InLiO (indium lithium oxide) (C2/m), pressurized to 4 GPa; RPBE+D3; calculated band gap: 0.00 eV
PbGeO2, sheet; rev-vdW-DF2; calculated band gap: 2.40 eV
ordered Hf0.5Zr0.5O2 (Cmmm); LDA (VWN); calculated band gap: 3.60 eV
LaCuOSe (P4/nmm), -2.4% (001) biaxial strain, out-of-plane dimension fixed; r2SCAN+D3(BJ); calculated band gap: 1.84 eV; vs measured: unstrained LaCuOSe (P4/nmm): band gap 2.8 eV (powder, diffuse reflectance absorption edge)
ordered Sn0.75Ge0.25Se (Pm), +1% (001) biaxial strain; GW (G0W0@PBE); calculated band gap: 0.94 eV
rutile-type SiO2; HSE06@PBE; calculated band gap: 8.15 eV; vs measured: optical gap 8.75 eV (single crystal, 290 K, optical absorption threshold)
MgSn5O6 (magnesium tin oxide) (Pm); PBE; calculated band gap: 0.90 eV
YCl (yttrium chloride), two-dimensional crystal, in-plane εxx = εyy = -1.2%; PBE+SOC; calculated band gap: 0.00 eV
MgZn7S6Se2 (P3m1), -3% (0001) biaxial strain; r2SCAN+rVV10; calculated band gap: 2.03 eV
NbZrTi2O8 (niobium zirconium titanium oxide) (P-4m2); PBEsol; calculated band gap: 0.00 eV
3R-CuInO2; PBE+D3(BJ); calculated band gap: 0.22 eV
tetragonal KNbO3, under uniaxial strain of -2.25% in the [110] direction, other dimensions fixed; LDA; calculated band gap: 1.58 eV